Simulation summary

Sn3SSe5 (space group Cm), ultrathin sheet, 2 ML by PBE+D3(BJ) (remark: doubtful) → electron affinity (EA) 5.21 eV
Hf3NbN4 (space group Pm-3m), Se replacing N (next to 4 Hf and 2 Nb), Se doping level: 6.25% by LAK → electronic density of states near the Fermi level (within about 0.4 eV) 0.334 states/eV per atom
ordered ZrTe0.5Se1.5, ultrathin sheet by DFT-PBEsol → average nearest-neighbor distance ⟨dNN⟩ 2.709 Å, vertical distance between the top and bottom atoms 3.779 Å, a 7.527 Å, mean Te–neighbor distance (3 nearest neighbors) 2.879 Å, mean Se–neighbor distance (3 nearest neighbors) 2.675 Å
rock-salt tin(II) selenide by DFT-r2SCAN (remark: doubtful: it includes the strain energy of another functional's geometry) → E_f -0.40 eV/atom [lab value: SnSe (SOL-B): formation enthalpy -22.6 kcal/mol (298 K)]
6R-CaSi2 (space group R-3m), Cd substituting for Ca, 1 in 8 by DFT-PBE → electronic density of states near the Fermi level (within about 0.4 eV) 0.207 states/eV per atom
alpha-aluminium oxide (space group R-3c), (0001) surface plane, 4.4-Å-thick slab by r2SCAN+D4 (remark: doubtful: it includes the strain energy of another functional's geometry) → specific surface energy 2.14 J m-2 [lab value: Al2O3 (R-3c): mean surface energy 1 J/m² (from equilibrium with liquid nickel, sessile drop)]
Ta2NbCN2 (space group Amm2), (010) surface plane, 18.5-Å-thick slab by DFT-r2SCAN → calculated Eg 0.00 eV
TiIrO4, (100) film, about 10 Å thick ({110} on the underlying tetragonal axes), with Se for the outermost O by DFT-PBEsol → electronic density of states near the Fermi level (within about 0.2 eV) 0.597 states/eV per atom
TaSnSe4 (space group P2/m) by optB88-vdW → electronic density of states near the Fermi level (within about 0.2 eV) 0.448 states/eV per atom
beta-Sn3N4 (space group P63/m), (0001) surface, 5.2 Å film by DFT-HSE06 → electron affinity (EA) 5.38 eV
4H-zinc(II) sulfide, (11-20) surface plane, 9.6-Å-thick slab by PBE+D3(BJ)+U (remark: doubtful: it includes the strain energy of another functional's geometry) → specific surface energy 0.66 J m-2
BaCa2Sb2 (space group P-3m1), (11-20) surface plane, 10.2-Å-thick slab by DFT (LDA) → average nearest-neighbor distance ⟨dNN⟩ 3.121 Å, slab thickness between the outermost nuclei 7.558 Å, shortest interatomic contact 3.020 Å
RhPtO4 (space group Cmmm), In replacing Rh, substitution level 1/4 by PET-MAD-S 1.6 (machine-learned potential) → ΔE_sub -1.35 eV
ZrTa3C4 (space group P21/m), neutral C vacancy (next to 5 Ta and 1 Zr), 32-atom cell, from the pure elements by MACE-MPA-0 (machine-learned potential) → ΔEf 0.68 eV
Na4Li2MnCl8 (space group I4/mmm), neutral Na vacancy, 30-atom cell by DFT-PBE → mean radial displacement of the defect's first coordination shell (positive outward) 0.013 Å, maximum displacement of a host atom from its unrelaxed position 0.361 Å
Sn3PtS2Se6, ultrathin sheet by DFT-PBEsol (remark: doubtful) → electron affinity (EA) 4.96 eV
ScN, (001) film, about 11 Å thick, with Al for the outermost Sc by DFT (LDA) → VBM depth below vacuum 5.48 eV
hcp elemental silver, (0001) surface plane, 4.7-Å-thick slab by DFT (LDA) → specific surface energy 1.17 J m-2 [lab value: Ag (Fm-3m): mean surface energy 1.1 J/m² (at the melting point)]
MgLa2TiO6 (space group P21/c), (010) surface, 8.5 Å film by DFT (LDA) → electron affinity (EA) 3.12 eV
K4Na4SiGe3As8 (space group C2) by TPSS (remark: doubtful: it includes the strain energy of another functional's geometry) → E_f -0.38 eV/atom
NaBeAs (space group P63/mmc), (11-20) surface plane, 9.6-Å-thick slab by SCAN (remark: doubtful: it includes the strain energy of another functional's geometry) → specific surface energy 0.94 J m-2
tetragonal lead titanium oxide (space group P4mm) by DFT-PBE → one-third of the trace of the high-frequency dielectric tensor 6.150, static refractive index n(0) averaged over directions 2.480 [lab value: electronic permittivity 6.25, refractive index 2.75 (tetragonal, at 589 nm)]
cristobalite-type germanium oxide (space group P41212), (001) surface plane, 9.1-Å-thick slab by HSE06@PBE → calculated Eg 3.87 eV [lab value: bulk GeO2 (rutile, P42/mnm): band gap 4.68 eV (10 K, optical absorption)]
InGaSSe (space group P3m1), sheet, 3 layers by HSE06@PBE (remark: doubtful) → electron affinity (EA) 4.24 eV